Computed values

Task: estimate the non-SCC DFTB (tight binding) result for alpha-quartz silica in P3221, #154 (-0.8% (0001) biaxial strain).
Answer: volume 12.1 Å³ per atom
In the lab, unstrained SiO2 (P3221) shows a volume of 12.56 Å³/atom (298 K, diffraction).

Task: estimate the PET-OMat-S (machine-learned potential) result for KAlSTe in Pmm2, #25 (pressure: 1.5 GPa).
Answer: volume 31.4 Å³ per atom